Formula	Space group	Case	Functional	Remark	Result	experiment
Ga4Al4P7As	P3m1	neutral Al vacancy (site 2 of 4), 48-atom cell	DFT-LDA	doubtful: the moment doesn't fit the electron count, so bands are partly filled on this k-mesh	net μ_spin per cell 0.887 Bohr magnetons; largest on-site spin moment 0.183 Bohr magnetons	-
Zn2GeSiN4	Pc, No. 7	-	HSE	-	calculated E_gap 3.9 eV	-
carbon	R-3m, No. 166	isolated sheet, 4 ML	optB86b-vdW	doubtful	work function 4.4 eV	C (bilayer graphene, P63/mmc): work function = 4.37 eV (few layers, film, 2 layers, 300 K, scanning Kelvin probe microscopy with gold-calibrated tip)
gallium aluminum arsenide Ga2AlAs3	P3m1, No. 156	(11-20) face, thickness t = 4.0 Å	HSE	-	calculated lowest direct bandgap 2.510 eV	-
strontium calcium iridium oxide SrCaIr2O6	Amm2, No. 38	-	SevenNet-l3i5 (machine-learned potential)	-	modulus of rigidity (Hill average) 61.27 GPa; Young's modulus (Voigt–Reuss–Hill average) 161.6 GPa; maximum phonon frequency at Γ (simulation cell) 614.9 cm^-1; mixing energy relative to CaIrO3 and SrIrO3 in the Cmcm structure 6.585 meV atom⁻¹; VRH Poisson's ratio 0.319; isotropic aggregate V_P 5.269 km s⁻¹	-
Zn3S2Se	Cm, No. 8	neutral vacancy on the Zn sublattice (VZn) (site 5 of 6), 36-atom supercell	GGA-PBEsol	doubtful: the moment doesn't fit the electron count, so bands are partly filled on this k-mesh	net μ_spin per cell 0.697 Bohr magnetons; largest on-site spin moment 0.063 Bohr magnetons	-
cadmium stannate	Pbam, No. 55	-	GGA-PBEsol	-	E_f -1.4 eV atom⁻¹	-
TaWS4	P-3m1	-	LAK	-	density of electronic states g(E) within roughly 0.4 eV on either side of the Fermi level 0.299 states/eV per atom	-
Zn2SSe	P3m1, No. 156	(11-20) face, thickness t = 7.9 Å	HSE06@PBE	-	electron affinity χ 3.4 eV	-
rubidium arsenide	P6_3/mmc, No. 194	S-on-As substitution (SAs), substitution level 1/6	GGA-PBEsol	-	density of electronic states g(E) within roughly 0.4 eV on either side of the Fermi level 0.143 states/eV per atom	-
BaZnPF	P4/nmm, No. 129	(100) face, thickness t = 6.3 Å	GGA-PBE	-	valence band maximum below the vacuum level 3.7 eV	-
Bi4Sb2S9	-	isolated sheet	LAK	-	valence band maximum below the vacuum level 6.2 eV	-
zinc-blende GaSb	F-43m	(110) surface, 4.3 Å film	WC	doubtful: it includes the strain energy of another functional's geometry	γ_surf 0.5 J/m2	-
Si11C	Cm, No. 8	neutral vacancy on the Si sublattice (VSi) (site 2 of 11), 36-atom supercell	r²SCAN	-	average displacement of first-nearest-neighbor atoms away from the defect site -0.284 Å; maximum atomic displacement in the host lattice 0.574 Å	-
MoAsF	R3m, No. 160	isolated sheet, layer count 1	DFT-LDA	doubtful	electron affinity χ 4.9 eV	-
Li2CdSiGe2	R3m, No. 160	-	PBEsol+D3(BJ)	-	density of electronic states g(E) within roughly 0.2 eV on either side of the Fermi level 0.241 states/eV per atom	-
titanium dioxide(B)	-	(100) face, thickness t = 11.6 Å	GGA-PBEsol	doubtful: a label or description may not fit the structure that was computed	electron affinity χ 4.4 eV	TiO2 (rutile, P42/mnm): electron affinity = 4 eV (single crystal, vacuum-reduced n-type, derived using Au work function 4.9 eV, Au Schottky barrier height)
niobium vanadium nitride NbVN2	Pmm2, No. 25	neutral N interstitial (N_i), 32 atoms per supercell, pure elements as reference	r²SCAN	-	formation energy 3.2 eV	-
K4SeS4	P-43m, No. 215	-	GGA-PBEsol	doubtful: it includes the strain energy of another functional's geometry	E_f -0.7 eV atom⁻¹	-
α-cristobalite SiO2	P41212	(001) surface, 5.3 Å film	GGA-PBEsol	-	electron affinity χ 4.6 eV	SiO2 (amorphous): electron affinity = 0.9 eV (298 K)
GaAl2As3	Imm2	-	PET-OMAD-S (machine-learned potential)	-	E_f -0.4 eV atom⁻¹	-
Ag2Nb2N3F3	C2, No. 5	-	SevenNet-0 (machine-learned potential)	-	maximum phonon frequency at Γ (simulation cell) 892.5 cm^-1	-
cuprous oxide	Pn-3m, No. 224	(111) face, thickness t = 4.9 Å	GGA-PBE	-	valence band maximum below the vacuum level 5.2 eV	ionisation energy = 5.62 eV (cuprite, simple cubic, (111) face, 300 K, photoemission with 6 eV laser light)
Sn2GeSi3N8	Pm, No. 6	neutral Ge on the Sn site (GeSn) (site 1 of 2), 28-atom supercell	GGA-PBEsol	-	average displacement of first-nearest-neighbor atoms away from the defect site -0.151 Å; maximum atomic displacement in the host lattice 0.220 Å	-
GeSiP2	Cm, No. 8	(010) face, thickness t = 5.2 Å	DFT-LDA	-	work function 5.1 eV	-
In2NP	P3m1, No. 156	(11-20) face, thickness t = 5.7 Å	GGA-PBEsol	-	calculated E_gap 0.6 eV	-
WMo6C7	P-6m2	V substituting for Mo (site 1 of 3), 5.56% V	GGA-PBEsol	-	density of electronic states g(E) within roughly 0.4 eV on either side of the Fermi level 0.244 states/eV per atom	-
3C-SiC	F-43m	Sn substituting for Si, 1 in 16	PET-OMat-S (machine-learned potential)	-	substitution energy 2.8 eV	-
Ge3Si3N8	R-3m, No. 166	neutral Ge on the Si site (GeSi), 28-atom supercell	GGA-PBE	-	average displacement of first-nearest-neighbor atoms away from the defect site 0.064 Å; maximum atomic displacement in the host lattice 0.071 Å	-
indium gallium nitride InGa2N3	P6_3mc, No. 186	Mn-on-Ga substitution (MnGa) (site 1 of 2), substitution level 1/12	GGA-PBE	-	substitution energy 1.3 eV	-
tungsten molybdenum oxide WMoO6	Pmc2_1, No. 26	isolated sheet, layer count 1	rVV10	-	calculated lowest direct bandgap 2.195 eV	-
scandium aluminum nitride ScAl3N4	Pm-3m, No. 221	-	r²SCAN	-	calculated E_gap 2.6 eV	-